DFT results

When K4MnGa3O8(OH)4 in P-4 is calculated with r²SCAN, the D_calc is 3.04 g/cc, the energy relative to competing phases is 53 meV/atom and the cohesive energy Ec is 4.07 eV/atom.
We ran r²SCAN on Li5Cd4In2VS12 in P-4 and found that its mean atomic volume is 22.9 A^3/atom.
When YRhO3 in Pnma is calculated with r2SCAN+rVV10, the formation energy is -2.50 eV/atom.
We ran r²SCAN on Sc2Mn2CoGa in C2/m and found that its largest local moment is 3.38 μB, its magnetisation μ0M is 0.78 T, its abs(P(EF)) is 3 % and its E(lowest non-FM order) − E(FM) is 31 meV per magnetic atom.
When TbInZrS5 in Cmc21 is calculated with r2SCAN+rVV10, the formation energy is -1.62 eV/atom.
When Cr3Si4O12 in P-1 is calculated with r2SCAN+U+rVV10 (remark: the magnetic order is undecided), the largest local moment is 3.08 μB, the magnetisation μ0M is 0.10 T and the E(lowest non-FM order) − E(FM) is -24 meV per magnetic atom.
We ran r2SCAN+rVV10 on ZnSnSe2 in P21/m and found that its calculated Eg^dir is 1.09 eV.
When BaMn2O4 in I41/a is calculated with r²SCAN, the D_calc is 5.36 g/cc, the energy relative to competing phases is 55 meV/atom and the cohesive energy Ec is 5.21 eV/atom.
We ran r²SCAN on La2CuMnAsO2Te in P4/nmm and found that its calculated Eg is 0.67 eV.
We ran r²SCAN on MnCo3NiAl4 in Cmmm and found that its formation energy is -0.48 eV/atom.
We ran r²SCAN on Mg3IrO5 in Pmn21 and found that its mean atomic volume is 9.8 A^3/atom.
When lead nickelate in Fd-3m (double counting: following, bands: r2scan, kelvin: 600) is calculated with r2SCAN+DMFT at 600 K, paramagnetic, the paramagnetic DMFT band gap is 0.0 eV, the mass enhancement m*/m from DFT+DMFT is 1.02 and the largest long-lived local moment along one axis in paramagnetic DMFT is 0.00 μB.
We ran r2SCAN+U on LiV2O4 in Imma and found that its mean atomic volume is 10.1 A^3/atom. When LiV2O4 (Fd-3m) is measured, the volume is 10.00 Å³/atom (295 K, diffraction).
We ran a test of r2SCAN+U's magnetic order (no splitting calculated) on Cu2SiO4 in I-42m (remark: not an altermagnet) and found that its average altermagnetic splitting ⟨ΔE⟩ from HSE06 is 0.000 eV.
We ran r²SCAN on SrMg2Ge in P4/nmm and found that its net magnetic moment μ is 0.00 μB/atom.
We ran r²SCAN on YCr2ZrO6 in P21 and found that its largest local moment is 2.40 μB, its magnetisation μ0M is 0.00 T and its E(lowest non-FM order) − E(FM) is -33 meV per magnetic atom.
We ran r²SCAN on the (211) surface of ScNi4Si2 in P42/mnm (no spin) and found that its surface energy is 1.97 J/m^2.
We ran r²SCAN on Ta3Mo2C4 in P-3m1 and found that its mean atomic volume is 11.6 A^3/atom.
When Mg7MnV6O14 in R-3 is calculated with r2SCAN+U, the D_calc is 4.60 g/cc and the energy relative to competing phases is 13 meV/atom.
We ran GGA-PBEsol on NaCaAgHgAs2 in P21/m and found that its modulus of elasticity in shear is 24 GPa and its tensile modulus is 63 GPa.
When NdCoSb2 in P4/nmm is calculated with r²SCAN (remark: 4f moments left out), the largest local moment is 1.39 μB, the magnetisation μ0M is 0.00 T, the abs(P(EF)) is 0.00 % and the E(lowest non-FM order) − E(FM) is -15 meV per magnetic atom.
When TcFeRuSi in F-43m is calculated with r²SCAN, the net magnetic moment μ is 0.00 μB/atom.
When ordered MnGe0.5Si0.5 in P21 is calculated with r²SCAN, the mean atomic volume is 12.6 A^3/atom.
We ran r²SCAN on Nb3Mo2C in P4132 and found that its D_calc is 8.72 g/cc, its energy relative to competing phases is 265 meV/atom, its cohesive energy Ec is 6.45 eV/atom and its DOS(EF) is 0.82 per eV per atom.